Computed values

With r²SCAN, we obtain for the (100) surface of BaSn2Ge2 in I4/mmm (9.8 Å film) a mean distance to the closest neighbouring atom of 2.952 Å, a distance between the top and bottom atomic planes of the slab of 7.253 Å and a shortest nearest-neighbor distance of 2.699 Å. Calculations on Ti<sub>3</sub>MoN<sub>2</sub> in C2/m with GGA-PBEsol yield a density of states within about 0.4 eV of the Fermi energy of 0.619 states/eV per atom, a Voigt–Reuss–Hill shear modulus of 92.96 GPa, a Hill-averaged Young's modulus of 242.9 GPa, a Poisson's ratio (Hill) of 0.307, a longitudinal wave velocity of the polycrystalline aggregate of 7.386 km s⁻¹ and a transverse sound velocity v<sub>t</sub> of the polycrystalline aggregate of 3.900 km s⁻¹. Calculations on a beta-sodium gallate(010) slab (10.8 Å thin film) with HSE yield a mean distance to the closest neighbouring atom of 1.919 Å, a distance between the top and bottom atomic planes of the slab of 9.367 Å and a shortest nearest-neighbor distance of 1.727 Å. With r²SCAN, we obtain for Mg substituting for In in InGaAl2N4 in P-42c (1 in 4) a net spin magnetization integrated over the cell of 1 Bohr magnetons and a highest spin magnetic moment among all atomic sites of 0.175 Bohr magnetons. Calculations on Y<sub>5</sub>Sn<sub>3</sub> in I4/mcm with GGA-PBEsol yield a volume of 27.0 Å^3/atom. Experiment gives Y5Sn3 (P63/mcm) a volume of 28.03 Å³/atom (diffraction). Calculations on an I-on-At substitution in Fr<sub>2</sub>ThAt<sub>6</sub> in Fm-3m (1 of 24 replaced) with HSE12 yield a calculated maximum gap around the Fermi energy of 3.779 eV and a calculated E<sub>gap</sub> (HOMO-LUMO) of 3.779 eV. Calculations on a Ni-on-Cr substitution in WCr<sub>2</sub> in Fd-3m (1 of 16 replaced) with GGA-PBEsol yield a substitution energy of -0.20 eV. With GGA-PBEsol, we obtain for a Cl-on-O substitution in Ca<sub>6</sub>Mg<sub>2</sub>O in Fm-3m (1 of 4 replaced) a substitution energy of 2.75 eV.